ScAuCu (Cmcm) by PET-OMat-S (machine-learned potential) => cell volume per atom 17.6 Å3/atom
orthorhombic Ag2CdSnS2Se2 (Fmm2) by HSE06 => calculated E_gap 0.97 eV
Ba3ZrSnPbO9 (P3m1) by r2SCAN (remark: doubtful) => harmonic mean of the directional hole effective masses 1.200 mₑ
trigonal SrZn2P2 (P-3m1) by PET-OMAD-S (machine-learned potential) => G_Hill 44.86 GPa, polycrystalline Young's modulus (Hill) 110.3 GPa, elastic stiffness constant C11 140.8 GPa, elastic stiffness constant C12 33.48 GPa, elastic stiffness constant C13 36.04 GPa, elastic stiffness constant C33 121.1 GPa
tetragonal Gd3Ag2Al (P4/mmm) by PBEsol => cell volume per atom 23.4 Å3/atom
trigonal LiInRuH6 (P312) by DD-PBE0 => calculated smallest valence-to-conduction band gap at the same k-point 3.526 eV
orthorhombic Ta2NbW5 (Pmm2) by PBEsol => lowest ω_opt(Γ) (< 0 if imaginary) 96.37 cm-1, total EPC strength λ 0.509, mean free path le of conduction electrons at room temperature 3.568 nm
rhombohedral BaPdCuGa (R3m), (0001) in-plane biaxial strain of -3% by r2SCAN+SOC (remark: doubtful) => E_strain 19.99 meV/atom
ScTiN (P-6m2), on the lattice of ScZrN by LDA (remark: doubtful: the average over energy may be far from the value at the Fermi level itself, and can even change the other way) => DOS within ~0.2 eV of EF 0.646 states/eV per atom
triclinic Ga2SnSi3O11 (P1) by MS1 (remark: doubtful) => harmonic mean of the directional hole effective masses 6.114 mₑ
hexagonal Ti2RuNiAl2 (P-6m2) by HISS => calculated E_gap 0.00 eV
tetragonal LaBiO4 (I4_1/a) by r2SCAN+D3(BJ) => harmonic mean of the directional hole effective masses 3.209 mₑ
Sr2AuBiO6 (C2/m), +0.8% biaxial strain in the (010) plane by HSE06 => calculated smallest valence-to-conduction band gap at the same k-point 3.059 eV
orthorhombic RbCuO2 (Cmcm) by SevenNet-l3i5 (machine-learned potential) => E_form -1.01 eV atom⁻¹
monoclinic AuGeAs2 (C2/m), (010) in-plane biaxial strain of -0.75% by HSE06 (remark: without LO-TO splitting) => top zone-centre optical mode 260 cm-1
tetragonal Ni2CuSn (I4/mmm), (001) in-plane biaxial strain of -2% by PBEsol (remark: without LO-TO splitting) => top zone-centre optical mode 250 cm-1
tetragonal MgAg2Zn (P4/mmm) by TM => DOS within ~0.2 eV of EF 0.262 states/eV per atom
monoclinic Rh2Co3Ni (C2/m) by LDA (remark: doubtful: it includes the strain energy of another functional's geometry) => E_form 0.12 eV atom⁻¹
LaOBr (P4/nmm), at 1 GPa by r2SCAN => cell volume per atom 21.3 Å3/atom [experiment: LaOBr (P4/nmm) at ambient pressure: volume 21.07 Å³/atom (diffraction)]
triclinic MgZn5S2Se2Te2 (P1) by PBEsol (remark: doubtful) => static relative permittivity 10.2
ScTlSnBr6 (P312), +0.75% uniaxial strain along [1-100] by r2SCAN => mean high-frequency relative permittivity 4.139, directionally averaged long-wavelength refractive index 2.034
tetragonal AgAlCl4 (silver tetrachloroaluminate) (I-4) by PBEsol => cell volume per atom 27.8 Å3/atom
tetragonal TiNbZn2 (P4/mmm), -2% axial strain in the [100] direction by HSE06 => lowest ω_opt(Γ) (< 0 if imaginary) 164.0 cm-1
Sc3GaN4 (Pmmm), +1.6% biaxial strain in the (010) plane by HSE06 => calculated E_gap 1.59 eV
tetragonal Ce4Mn4SiGe3 (I4mm) by HSE06 => cell volume per atom 18.8 Å3/atom
anatase hafnium dioxide by r2SCAN (remark: without LO-TO splitting) => top zone-centre optical mode 666 cm-1 [experiment: HfO2 (monoclinic, P21/c): highest zone-centre phonon 774 cm⁻¹ (highest Raman-active mode, Raman spectroscopy)]
monoclinic Pb3GeSSe3 (Cm), keeping the Pb3SnSSe3 lattice by HSE06 => lowest ω_opt(Γ) (< 0 if imaginary) -51.01 cm-1
L12 TiPt3 by LDA (remark: without LO-TO splitting) => top zone-centre optical mode 184 cm-1
rhombohedral In2B3P4As (R3m) by HSE12s => DOS within ~0.2 eV of EF 0.156 states/eV per atom
defect chalcopyrite cadmium aluminum selenide, keeping the MgAl2Se4 lattice by r2SCAN => lowest ω_opt(Γ) (< 0 if imaginary) 67.14 cm-1, mean high-frequency relative permittivity 5.584, directionally averaged long-wavelength refractive index 2.363, birefringence (ne − no) -0.020
orthorhombic PtAuCuZn (Pmmm) by rMS-RPBEl => E_form -0.31 eV atom⁻¹
orthorhombic Mg3Au2Cu (Cmmm) by AM05 => E_form -0.40 eV atom⁻¹